First-principles data

Crystal	Space group	experiment	Theory	Result
NaC3O3	Fddd	volume = 11.64 Å³/atom (298 K, diffraction)	r²SCAN	volume 11.4 Å³/atom
Rh3CuAl2	P4/mmm	-	r²SCAN	shear modulus 103 GPa; Young's modulus 267 GPa; Poisson ratio 0.29; density 9.05 g/cm³; hydrostatic bulk modulus 212 GPa; universal anisotropy index 0.27
LaPu2I6	C2/m, no. 12	-	r2SCAN+rVV10	field gradient Vzz (La) -4.03 ×10²¹ V/m²; field gradient's asymmetry (La) 0.31; quadrupole coupling size (La) 20.1 MHz; highest NQR line (La) 4.25 MHz
TlGdCu2F8	I422, no. 97	-	r2SCAN+U	field gradient Vzz (Tl) 7.73 ×10²¹ V/m²; field gradient's asymmetry (Tl) 0.00; field gradient Vzz (Gd) 6.23 ×10²¹ V/m²; field gradient's asymmetry (Gd) 0.00; quadrupole coupling size (Gd) 191 MHz; highest NQR line (Gd) 95.7 MHz